Simulation summary

Task: estimate the MACE-MPA-0+D3(BJ) (machine-learned potential) result for ScYO3 (C2/m).
Answer: average volume per atom 12 Å3/atom

Q: What does DFT (PBE) give for a neutral vacancy on the manganese sublattice (10-fold site) in Mg2Mn2N (P4/mmm) (30-atom cell) (remark: not the ground state; doubtful)?
A: The total spin magnetic moment of the cell is 29.18 μB.

Q: What does LAK give for an iron-on-nickel substitution in hexagonal NiSb (25% Fe)?
A: The density of electronic states g(E) within roughly 0.4 eV on either side of the Fermi level is 0.629 states/eV per atom.

Task: estimate the HSE06@PBE result for a 2D sheet of GaSe (P-6m2) (1 layer).
Answer: calculated direct gap E_g,dir 2.959 eV
Experimentally, bulk GaSe (2H epsilon layered hexagonal, P-6m2) has a smallest direct gap of 2.02 eV (300 K, optical absorption).

Q: What does DFT (r2SCAN) give for a neutral vacancy on the yttrium sublattice (site 1 of 2) in Y2TaNbO8 (C2) (24-atom cell)?
A: The mean outward relaxation of the nearest neighbours around the defect is 0.147 angstrom and the maximum host-atom displacement Δr_max is 0.275 angstrom.

Task: estimate the PET-MAD-S 1.6 (machine-learned potential) result for a neutral silver self-interstitial in Ca3Ag3P2As (P3) (27-atom cell, from the pure elements).
Answer: formation energy E_f 2.9 eV

Q: What does vdW-DF-cx give for a neutral vacancy on the tellurium sublattice (site 4 of 4) in WMo3Te8 (P-6m2) (36-atom cell, from the pure elements) (remark: doubtful: it includes the strain energy of another functional's geometry)?
A: The formation energy E_f is 2.5 eV.

Q: What does HSE06@PBE give for the (110) surface of SnSiO4 (I41/amd) (9.3 Å film)?
A: The E_vac − E_CBM is 5.9 eV.

Task: estimate the PBE+D3 result for a sulfur-on-nitrogen substitution (site 4 of 4) in α-Si3N4 (P31c) (1 in 16) (remark: doubtful: it includes the strain energy of another functional's geometry).
Answer: ΔE_sub 4.6 eV

Task: estimate the DFT (LDA) result for a 2D sheet of CdZnCl2Br2 (Cm) (1 layer).
Answer: E_vac − E_VBM 7.4 eV

Task: estimate the DFT (r2SCAN) result for rock-salt ZrC (Fm-3m) (remark: doubtful: it includes the strain energy of another functional's geometry).
Answer: enthalpy of formation -1.1 eV atom⁻¹
In the lab, it shows a formation enthalpy of -196.6 kJ/mol (B1, 298 K).

Q: What does DFT (LDA) give for a 2D sheet of GaAlO3 (R3m) (2 layers) (remark: doubtful: the reference from which the result counts may be unsound)?
A: The cleaving energy is 1.4 J/m².

Q: What does DFT (PBEsol) give for a (001)-oriented surface of rock-salt NbC (Fm-3m) (6.7 Å film)?
A: The density of electronic states g(E) within roughly 0.2 eV on either side of the Fermi level is 0.391 states/eV per atom.

Q: What does DFT (PBE) give for a (101)-oriented surface of L10 MnGa (P4/mmm) (8.7 Å film)?
A: The average nearest-neighbor distance ⟨d_NN⟩ is 2.636 angstrom, the z_max − z_min of the slab's atomic positions is 6.957 angstrom and the minimum atomic pair distance r_min is 2.634 angstrom.

Q: What does DFT (PBE) give for a (100)-oriented surface of Ti2GeSi3 (C2) (6.4 Å film)?
A: The surface formation energy is 1.7 J/m².

Task: estimate the DFT (PBE) result for a film with its surfaces parallel to the (110) planes of CdTe (about 9 Å thick).
Answer: E_vac − E_CBM 3.9 eV

Task: estimate the DFT (LDA) result for CaSnSiO5 (C2/c).
Answer: enthalpy of formation -2.8 eV atom⁻¹

Q: What does PBE+D3(BJ) give for neutral antisite tellurium on the selenium sublattice (site 1 of 7) in Mo4Se7Te (P3m1) (36-atom cell, from the pure elements)?
A: The formation energy E_f is 0.7 eV.

Q: What does DFT (PBE) give for a gold-on-cobalt substitution in fluorite-type CoSi2 (Fm-3m) (1 in 8)?
A: The density of electronic states g(E) within roughly 0.4 eV on either side of the Fermi level is 0.275 states/eV per atom.

Q: What does optB88-vdW give for a (110)-oriented surface of Ta3Ti (Fm-3m) (4.7 Å film) (remark: doubtful: it includes the strain energy of another functional's geometry)?
A: The surface formation energy is 2.4 J/m².

Q: What does DFT (PBEsol) give for a (001)-oriented surface of bcc Fe (11.2 Å film)?
A: The average nearest-neighbor distance ⟨d_NN⟩ is 2.408 angstrom and the minimum atomic pair distance r_min is 2.404 angstrom.

Q: What does DFT (PBEsol) give for the (11-20) surface of PbHCl (P63/mmc) (5.9 Å film)?
A: The calculated direct gap E_g,dir is 0.536 eV.

Task: estimate the DFT (r2SCAN) result for a neutral H interstitial in TaTi3Si4 (Pmmm) (32-atom cell, from the pure elements) (remark: doubtful: it includes the strain energy of another functional's geometry).
Answer: formation energy E_f 0.9 eV

Q: What does DFT (PBE) give for a (001)-oriented surface of HfSiO4 (P2_1/c) (7.5 Å film)?
A: The surface formation energy is 1.1 J/m².